When orthorhombic CoPtAgCu intermetallic in Pmm2 (at the lattice parameters of CoNiAgCu) is calculated with rMS-RPBEl, the net magnetization is 0.50 μB per atom. When hexagonal Pd₂Cu₃In₃ intermetallic in P6̄2m is calculated with MACE-MPA-0 (machine-learned potential) (remark: doubtful: it relaxed to a cell whose proportions differ from the given one's by over 8%), the formation enthalpy is -0.15 eV per atom. When SnGa4Te7 in Pc is calculated with MACE-MPA-0+D3(BJ) (machine-learned potential), the lowest optical-branch frequency at the BZ center (negative for an imaginary mode) is 12.98 cm-1. When Co2AgCu2In in P3m1 is calculated with PBEsol, the net magnetization is 0.34 μB per atom. We ran MS-B86bl on tetragonal hafnium tantalum tungsten germanide HfTaW₂Ge₂ in P4mm and found that its computed VBM–CBM gap is 0.00 eV. We ran PBEsol on TmMn2Ge2 in I4/mmm (-1.5% biaxial strain in the (110) plane) and found that its average volume per atom is 15.7 Å3/atom. When tetragonal tungsten palladium nickel germanide WPd₂NiGe₂ in P4̄m2 is calculated with PET-OMat-S (machine-learned potential), the K0 is 166 GPa. We ran PBEsol on anti-K2NiF4-type Ca₄As₂O ((100) in-plane biaxial strain of -1.5%) and found that its average volume per atom is 21.7 Å3/atom. We ran PBEsol on monoclinic Mg₂STe in Cm (remark: doubtful: it relaxed to a cell whose proportions differ from the given one's by over 8%) and found that its total energy with respect to the I4̄2d-ordered phase is 39.38 meV atom⁻¹. We ran GW (G0W0@LDA) on tetragonal calcium carbide CaC₂ in I4/mmm ((001) in-plane biaxial strain of +4.5%) and found that its computed minimum direct band gap is 4.629 eV. When Zr3Ti3Sn2Ga in P-62m is calculated with PET-OMat-S (machine-learned potential), the formation enthalpy is -0.48 eV per atom. We ran r2SCAN on Pb2FeTaO6 in Pmm2 (-1% uniaxial strain along [001]) (remark: not the ground state) and found that its longest Pb bond length in the first coordination shell is 3.183 angstrom. When orthorhombic Sm₂Cu₂In intermetallic in Cmmm is calculated with PBEsol, the formation enthalpy is -0.29 eV per atom. We ran HSE06+D3(BJ) on trigonal Pt₃V₂S₄Se₆ in P3m1 ((0001) in-plane biaxial strain of -0.75%) and found that its computed VBM–CBM gap is 0.00 eV. We ran PBEsol on trigonal Ni₇Au₂ intermetallic in P3̄1m and found that its average volume per atom is 12.0 Å3/atom. We ran r2SCAN+D3(BJ) on monoclinic C₈H₄Cl₂N₂ in C2/c (at p = 4 GPa) (remark: without LO-TO splitting) and found that its top zone-centre optical mode is 3227 cm-1. When monoclinic hafnium zirconium titanium nitride HfZrTiN₃ in P2₁/m is calculated with PBEsol, the computed VBM–CBM gap is 0.00 eV. When C6H4BrNO2 in P1 (at 2 GPa) is calculated with HSE06+D3(BJ), the computed minimum direct band gap is 4.142 eV and the hole effective mass mh* harmonically averaged over directions is 2.036 m_0. We ran SCAN on SrPtGa2Si in I4mm (remark: doubtful: it includes the strain energy of another functional's geometry) and found that its formation enthalpy is -0.78 eV per atom. When Mo2In2C in P63/mmc is calculated with TM, the computed VBM–CBM gap is 0.00 eV. When Au2GaSe3 in Cc is calculated with MACE-MPA-0 (machine-learned potential), the lowest optical-branch frequency at the BZ center (negative for an imaginary mode) is 14.81 cm-1. When tetragonal CaSc₂Pt₃ intermetallic in P4/mmm (uniaxially strained by -1.5% along [001]) is calculated with r2SCAN, the DOS within ~0.2 eV of EF is 0.527 states/eV per atom, the E_strained − E_unstrained is 1.164 meV atom⁻¹ and the uniaxial stress (+ tensile, − compressive) is -1.655 GPa. When orthorhombic Fe₅Pb intermetallic in Cmmm is calculated with PBEsol+DMFT, the largest long-lived d-shell local moment in the paramagnetic state is 2.376 Bohr magnetons and the maximum instantaneous local moment of a d shell is 2.652 Bohr magnetons. In the lab, PtTiGe (Pnma) shows a = 6.371, b = 3.857, c = 7.537 Å (quoted from experiment, on the paper's own axes). When HT-PtTiGe ((001) in-plane biaxial strain of -2.25%) is calculated with r2SCAN, the a is 6.264 angstrom, the lattice parameter b is 3.794 angstrom, the unit-cell parameter c is 7.670 angstrom, the calculated density is 11.50 g/cm³, the mean nearest-neighbour (NN) spacing is 2.507 angstrom and the minimum first-shell coordination distance d_min of Pt is 2.449 angstrom.